Calculated properties

Within PBEsol, ε-ZrH2 in I4/mmm is found to have a mean atomic volume of 8.9 Å^3/atom. Measurements on it find a volume of 9.09 Å³/atom (diffraction).

body-centered cubic Ta ((001)-plane biaxial strain: -0.75%) was studied in PBE, where its calculated band gap equals 0.00 eV. Experimentally, unstrained Ta (Im-3m) has a band gap of 0 eV (a metal, no gap).